Simulation summary

According to rVV10, trigonal SnGe2 [P-3m1] ((0001) plane strained biaxially by +0.5%) has a N(E) within ~0.2 eV of EF of 0.067 states/eV per atom. At the PBEsol level, orthorhombic TaV2 [Cmcm] shows a cell volume per atom of 14.6 Å^3/atom. Measurements on TaV2 (Fd-3m) find a volume of 15.29 Å³/atom (diffraction). According to PBEsol, orthorhombic Sc4Ga3N7 [Immm] has a cell volume per atom of 10.4 Å^3/atom. According to r²SCAN, tetragonal Ti5WAu2 [P-4m2] has a ρph(300 K) in the ab plane of 51.31 μΩ·cm, a phonon-limited resistivity along the c axis at room temperature of 106.2 μΩ·cm, an electron-phonon coupling parameter of 0.650 and a mean free path le of conduction electrons at room temperature of 3.394 nm.